First-principles data

| crystal | space group | system | measured | method | atomic volume [Å³/atom] |
|---|---|---|---|---|---|
| bcc Fe | - | -2.4% [001] uniaxial strain | unstrained Fe (Im-3m): volume = 11.76 Å³/atom (298 K, diffraction) | PET-OMat-S (machine-learned potential) | 11.3 |
| Li4CaN2 | I41/amd | (001) biaxial strain, ε = +1.2% | - | SevenNet-l3i5 (machine-learned potential) | 13.2 |